DFT results

r2SCAN+rVV10 run on ordered ZnSe0.8S0.2 (120) surface (I-4) finished: VBM depth below vacuum = 6.02 eV
DFT-HSE06 run on ReGd3O7 (Cmcm) finished: theoretical bandgap = 1.63 eV
DFT-r2SCAN run on AlAcO3 (Pm-3m) finished: theoretical bandgap = 4.73 eV
DFT-r2SCAN run on Si3As4 (111) surface (P-43m) (remark: may be polar) finished: E_surf = 0.80 J m-2
DFT-r2SCAN run on Fe7Sc3B2 (P6_3/mmc) finished: maximum magnetic moment on an individual atom = 2.64 μ_B, magnetic polarization J = 0.97 T, absolute DOS spin polarization at E_F = 5 %, energy of the lowest non-ferromagnetic order relative to the ferromagnetic state = 19 meV per magnetic atom
DFT-HSE06 run on CoF3 (cobaltic fluoride) (R-3c) finished: volume per atom = 13.0 Å^3/atom; vs experiment: volume = 12.09 Å³/atom (diffraction)
mBJ run on CaAl2Si2-type Cd2BaAs2 finished: theoretical offset of the smallest direct gap above E_g from the modified Becke–Johnson (mBJ) potential = 0.06 eV
UppASD on a fit to orders in HSE06 run on FeAcO3 (Pm-3m) finished: AFM transition temperature T_N (as used in spin dynamics) = 962 K, frequency of the highest-energy spin-wave excitations at room temperature = 22.4 THz, spectral width of the highest-frequency magnon peak at room temperature = 1.3 THz
DFT-r2SCAN run on V3Cs2O8 (P4bm) (remark: not an altermagnet) finished: transport spin polarization for the optimal current direction = 0.00 %, maximal altermagnetic spin-splitting energy = 0.00 eV, mean altermagnetic band splitting = 0.000 eV
r2SCAN+D4 run on CF4 (perfluoromethane) (C2/c) finished: net spin moment = 0.00 μB per atom
a photovoltaic cell's simulation (drift-diffusion, with HSE06's gap and AMSET on r2SCAN's bands) run on chalcopyrite magnesium silicon arsenide, light: 450, lifetime: 1, gap: HSE06, bands: semilocal finished: laser power converter efficiency at a wavelength of 450 nm = 40.0 %, open-circuit photovoltage under laser excitation at 450 nm = 1.31 V, short-circuit current per unit incident power under 450 nm laser illumination = 360 mA/W, PV cell fill factor under monochromatic laser light at 450 nm = 85 %
r2SCAN+rVV10 run on Na2H2P2O7·6H2O (001) surface (C2/c) finished: E_surf = 0.36 J m-2